DFT results

## gamma-TeO2, +3% shear strain between [010] and [001]
DFT-PBEsol results
remark: without LO-TO splitting
ω_max(Γ): 777 cm-1
observed: unstrained TeO2 (alpha-TeO2 tetragonal, P41212): highest zone-centre phonon 784 cm⁻¹ (single crystal, polarized Raman)

## Y2ScAg (space group P4mm)
DFT (r2SCAN) results
product of resistivity and electron mean free path in the ab plane: 10.87 10⁻¹⁶ Ω m²
ρλ along the c-axis: 28.50 10⁻¹⁶ Ω m²

## Zn2Al (space group C2/m, monoclinic)
DFT (r2SCAN) results
average nearest-neighbor distance at the 12-coordinate Zn site: 2.764 Å

## Pb2Mg2S3Se (space group R-3m, rhombohedral)
DFT (r2SCAN) results
remark: without LO-TO splitting
ω_max(Γ): 328 cm-1

## BNbO4 (space group I-4, tetragonal)
hybrid DFT (HSE06) results
calculated direct gap Eg,dir: 6.463 eV

## CsRbTe2 (space group Pmc2_1, orthorhombic), -1% biaxial strain in the (001) plane
hybrid DFT (HSE06) results
calculated direct gap Eg,dir: 1.797 eV

## Ti2CoGa (space group F-43m)
SevenNet-l3i5 (machine-learned potential) results
ΔHf: -0.3 eV/atom

## Mg3Ir2Ag (space group P4/mmm, tetragonal)
DFT-PBEsol results
product of resistivity and electron mean free path in the ab plane: 12.41 10⁻¹⁶ Ω m²
ρλ along the c-axis: 13.92 10⁻¹⁶ Ω m²
ν_VRH: 0.290
vL (polycrystal): 4.393 km/s
polycrystalline transverse sound velocity: 2.387 km/s
θD from elastic constants: 317.8 K